First-principles data

Formula  Symmetry  System  Method  Remark  Result  experiment
Ta$_3$Hf$_3$BC$_5$  Cm, no. 8  -1.6% biaxial strain in the (001) plane  PBEsol  -  density of states within about 0.4 eV of the Fermi level 0.268 states/eV per atom; energy relative to the unstrained cell 11.55 meV/atom; mean in-plane stress, positive in tension -10.23 GPa  -
sodium lithium sulfide (NaLiS)  P6$_3$/mmc, no. 194  -  PBEsol  -  hole mass (harmonic mean over directions) 0.682 m_e; shear modulus (Hill average) 22.85 GPa; Young's modulus (Hill average) 55.85 GPa; elastic constant C11 85.36 GPa; elastic constant C12 30.14 GPa; elastic constant C13 20.40 GPa  -
sodium scandium zinc phosphide (NaScZn$_4$P$_4$)  P2/m, no. 10  -  PBEsol  -  volume 17.3 Å³/atom  -
Nb$_3$Ta$_2$CN$_4$  P3m1, no. 156  -  PBE  -  formation energy -1.00 eV/atom  -
SnGeSSe  Pmc21  -2% biaxial strain in the (001) plane  rev-vdW-DF2  -  lattice constant a 3.836 Å; lattice constant b 4.405 Å; lattice constant c 11.10 Å; density 5.356 g/cm³; mean distance to the nearest neighbour 2.569 Å; shortest distance from Ge to its first shell of neighbours 2.488 Å  -
Nb2MoReS8  Pmm2  -0.8% uniaxial strain along [100]  PBE+D3(BJ)  -  lattice constant a 3.178 Å; lattice constant b 11.94 Å; lattice constant c 5.563 Å; density 5.697 g/cm³; mean distance to the nearest neighbour 2.407 Å; shortest distance from Nb to its first shell of neighbours 2.433 Å  -
wurtzite GaP  P63mc  +1.5% uniaxial strain along [1-100]  PW91  -  hole mass (harmonic mean over directions) 0.263 m_e  unstrained GaP (sphalerite, F-43m): hole mass 0.67 m_e
L21 AlNi$_2$Mn  -  +3% uniaxial strain along [001]  PBE  -  density of states within about 0.2 eV of the Fermi level 0.688 states/eV per atom; mean Fermi velocity 4.093 10⁵ m/s; spin polarisation near the Fermi level -35.17 %; largest spin moment on one atom 3.182 μB  -
barium zirconium tin oxide (Ba$_2$ZrSnO$_6$)  Fm$\bar{3}$m, no. 225  +2.4% shear strain between [001] and [110]  HSE06@PBE  -  calculated smallest direct gap 6.064 eV  unstrained BaZr0.5Sn0.5O3 (alloy, Pm-3m): band gap 4.2 eV (UV-vis diffuse reflectance at room temperature)
SrCaRu2O6  I-42m  -1.6% biaxial strain in the (001) plane  r2SCAN  -  net magnetic moment 0.40 μB/atom  -
CoNiSi2  Pmn21  -  r2SCAN  -  density of states within about 0.2 eV of the Fermi level 0.308 states/eV per atom  -
gallium indium aluminum nitride (Ga$_6$InAlN$_8$)  P$\bar{4}$2m, no. 111  -1% biaxial strain in the (001) plane  PBEsol  -  calculated smallest direct gap 1.551 eV  -
rock-salt SiC  Fm$\bar{3}$m, no. 225  -  PBE  doubtful: it includes the strain energy of another functional's geometry  energy relative to the P3m1 structure 741.2 meV/atom  -
Ga2AlP3  P3m1  -  PBEsol  -  lowest optical phonon at the zone centre (negative if imaginary) 70.64 cm⁻¹  -
LuGaAl2O6  Cm  -  r2SCAN  doubtful: it includes the strain energy of another functional's geometry  formation energy -2.92 eV/atom  -
intermetallic Fe$_4$Co$_3$Pt  P4/mmm, no. 123  +2% biaxial strain in the (100) plane  PET-OMat-S (machine-learned potential)  -  volume 12.3 Å³/atom  -
GeSi$_2$N$_4$  P2$_1$/m, no. 11  -2% biaxial strain in the (001) plane  PBEsol  -  volume 10.9 Å³/atom  -
InSc2BN4  Cm  +1.5% biaxial strain in the (010) plane, other dimensions held  PBEsol  -  energy relative to the unstrained cell 5.324 meV/atom; mean in-plane stress, positive in tension 4.385 GPa  -
wurtzite AlN  -  +1.2% uniaxial strain along [11-20]  PBE  -  lattice constant a 3.130 Å; lattice constant c 5.005 Å; density 3.182 g/cm³; mean distance to the nearest neighbour 1.903 Å; shortest distance from N to its first shell of neighbours 1.903 Å; longest distance from N to its first shell of neighbours 1.915 Å  unstrained AlN (P63mc): a = 3.112, c = 4.982 Å (300 K); unstrained AlN (point group 6mm, P63mc): density 3.26 g/cm³
KLiTe2  P63/mmc  at 1 GPa  PET-OMAD-S (machine-learned potential)  -  volume 32.1 Å³/atom  -
yttrium scandium indium nitride (YScIn$_2$N$_4$)  Cm, no. 8  -  GW (G0W0@PBE)  -  calculated band gap 1.70 eV  -
tetragonal ZrO$_2$  -  -  mBJ  -  calculated smallest direct gap 5.024 eV  ZrO2 (tetragonal, P42/nmc): smallest direct gap 5.87 eV (film, nanostructure, 5 nm layers in Al2O3 nanolaminate, Al2O3 absorption subtracted, optical transmission and reflection)
intermetallic RuCoNi  P2$_1$/m, no. 11  +1% biaxial strain in the (100) plane  PBEsol  -  volume 11.6 Å³/atom  -
zinc-blende InP  -  -  PBE  -  volume 26.4 Å³/atom  volume 25.41 Å³/atom (diffraction)
intermetallic LiMg$_7$  P$\bar{6}$m2, no. 187  -  LDA  -  density of states within about 0.2 eV of the Fermi level 0.374 states/eV per atom  -
intermetallic FePt$_2$Ni$_4$  R$\bar{3}$m, no. 166  -  EAM (force field)  -  volume 11.9 Å³/atom  -
GeSi$_3$  P$\bar{4}$m2, no. 115  -1% biaxial strain in the (100) plane  PBEsol  -  lowest optical phonon at the zone centre (negative if imaginary) 109.9 cm⁻¹  -
perovskite CoSrO$_3$  -  +1% biaxial strain in the (111) plane  PBEsol  -  net magnetic moment 0.50 μB/atom  unstrained CoSrO3 (cubic perovskite, Pm-3m): saturation moment per atom 0.5 μB
TaTi3Si4  Pmmm  +0.8% biaxial strain in the (001) plane  LDA  -  volume 14.3 Å³/atom  -
indium tin telluride (InSnTe$_2$)  P4/mmm, no. 123  -1% biaxial strain in the (001) plane  MACE-MPA-0 (machine-learned potential)  -  energy relative to the unstrained cell 1.757 meV/atom; mean in-plane stress, positive in tension -0.903 GPa  -
W$_4$S$_3$Te$_5$  Pm, no. 6  -  r²SCAN+D3(BJ)  -  formation energy -0.33 eV/atom  -
intermetallic Al$_3$Pt$_2$  P$\bar{3}$m1, no. 164  -  EAM (force field)  -  volume 16.4 Å³/atom  -